DFT results

cubic AlOsVTi (space group F-43m) by r²SCAN → atomic volume 15 Å³ per atom
monoclinic ZrInAgTe4 (space group Pm) by r²SCAN+rVV10 → net magnetization 0.0 μB/atom
tetragonal Ru2W5Ti3 (space group P4/mmm) by the RPA on formation and cohesion (on r²SCAN's orbitals) (remark: from hcp Ti) → random-phase-approximation (RPA) formation energy -0.31 eV/atom
tetragonal AgNaSe (space group P4/nmm) by r²SCAN → E_f -0.7 eV/atom
rhombohedral SnAlNi3 (space group R-3m) by r²SCAN → atomic volume 13 Å³ per atom
SrAu2S2 (space group I41/amd) by r²SCAN → compression modulus 42 GPa
trigonal Mo2Te3Se (space group P3m1) by r²SCAN+rVV10 → shear modulus μ 31 GPa, modulus of elasticity in tension 75 GPa
tetragonal Zn4Pt3Rh (space group P4/mmm) by r²SCAN → mass density 14.23 g/cm3, signed distance to the hull of all other phases (positive above) 14 meV/atom, atomization energy per atom 4.14 eV/atom, density of states at the Fermi level 0.19 per eV per atom
FeV3S4Cl4 (space group Cc) by r²SCAN+rVV10 → mass density 3.35 g/cm3, signed distance to the hull of all other phases (positive above) 37 meV/atom, atomization energy per atom 4.39 eV/atom
tetragonal Ga3AgAs2Se2 (space group P-4m2) by r²SCAN → mass density 5.44 g/cm3, signed distance to the hull of all other phases (positive above) 16 meV/atom, atomization energy per atom 3.25 eV/atom
orthorhombic GaCu2NiP4 (space group Pmn21) by r²SCAN+rVV10 → atomic volume 15 Å³ per atom
orthorhombic FeY (space group Cmcm), double counting: fixed, bands: r2scan, kelvin: 600 by r²SCAN+DMFT at 600 K with a fixed double counting, paramagnetic → energy gap from paramagnetic DMFT 0.0 eV, maximum persistent local moment μ_loc (one Cartesian component, paramagnetic DMFT) 1.22 Bohr magnetons, highest DMFT-calculated instantaneous local moment along the quantization axis 2.11 Bohr magnetons
trigonal IrInO (space group P-3) by r²SCAN → E_f -0.8 eV/atom
MgCr3S4 (space group C2/c), element: Cr by r²SCAN+U+V (U and V by linear response) → maximum local magnetic moment (r2SCAN+U+V) 3.54 Bohr magnetons
cubic magnesium ferrite (space group Fd-3m) by r²SCAN → atomic volume 11 Å³ per atom; vs experiment: volume 10.43 Å³/atom (diffraction)
ErH2(BH4) (space group I4/mmm) by r²SCAN+rVV10 → mass density 4.35 g/cm3, signed distance to the hull of all other phases (positive above) 215 meV/atom
trigonal InBi3Te6 (space group P3m1) by r²SCAN+rVV10 → net magnetization 0.0 μB/atom
rhombohedral SnV7B8O24 (space group R-3) by r²SCAN+U → shear modulus μ 93 GPa, modulus of elasticity in tension 241 GPa
tetragonal molybdenum monoboride (space group I41/amd) by r²SCAN → mass density 8.61 g/cm3, signed distance to the hull of all other phases (positive above) -107 meV/atom, atomization energy per atom 6.44 eV/atom, density of states at the Fermi level 0.31 per eV per atom; vs experiment: density 8.8 g/cm³ (α)
monoclinic AgNiSr (space group P21/m) by r²SCAN (remark: the magnetic order is undecided) → site magnetic moment (max.) 0.76 Bohr magnetons, saturation magnetisation μ_0M_s 0.10 T, Fermi-level spin polarization magnitude 21 %, magnetic energy difference ΔE = E_other − EFM (lowest-energy other order) 0.0 meV per magnetic atom
Ti3Nb2Mn6Al (space group P-3m1) by PBEsol with the coupling to phonons → linear specific heat coefficient 44.28 mJ/(mol K²)
Fe2As (space group P4/nmm) by r²SCAN+rVV10 → E_f 0.0 eV/atom
tetragonal Pt3Fe5 (space group I4/mmm) by r²SCAN → site magnetic moment (max.) 3.20 Bohr magnetons, saturation magnetisation μ_0M_s 1.77 T, Fermi-level spin polarization magnitude 73 %, magnetic energy difference ΔE = E_other − EFM (lowest-energy other order) 66 meV per magnetic atom
hexagonal InNiLa3S7 (space group P63) by r²SCAN (remark: the magnetic order is undecided) → site magnetic moment (max.) 1.42 Bohr magnetons, saturation magnetisation μ_0M_s 0.08 T, magnetic energy difference ΔE = E_other − EFM (lowest-energy other order) 0.0 meV per magnetic atom
tetragonal Sn2Mn4NbTa (space group P4/mmm) by r²SCAN → shear modulus μ 50 GPa, modulus of elasticity in tension 131 GPa
RhSbO3(TeO3) (space group P1) by r²SCAN+rVV10 → atomic volume 14 Å³ per atom
rhombohedral ZnPb7Cs8O12 (space group R3), light: 450, lifetime: 1, gap: G0W0, bands: semilocal by G0W0 from r²SCAN, with r²SCAN's spin-orbit correction → calculated absorber band gap in the cell 2.86 eV
orthorhombic InMg3LaAs4 (space group Pnma) by r²SCAN+rVV10 → atomic volume 26 Å³ per atom
triclinic Ti2ON2 (space group P1), oxygen on the nitrogen site (O_N) by the study of a defect (r²SCAN, against HSE06's band edges) → defect formation energy for a midgap Fermi level, minimized over the allowed atomic chemical potentials -1.01 eV
hexagonal Cu3Co2La (space group P6/mmm) by r²SCAN → mass density 8.20 g/cm3, signed distance to the hull of all other phases (positive above) 32 meV/atom, atomization energy per atom 4.26 eV/atom, density of states at the Fermi level 0.47 per eV per atom
monoclinic SnSc2O5 (space group C2/m), spin polarization neglected by r²SCAN → E_f -3.0 eV/atom
tetragonal niobium oxyphosphate (space group P42) by r²SCAN → mass density 4.57 g/cm3, atomization energy per atom 5.83 eV/atom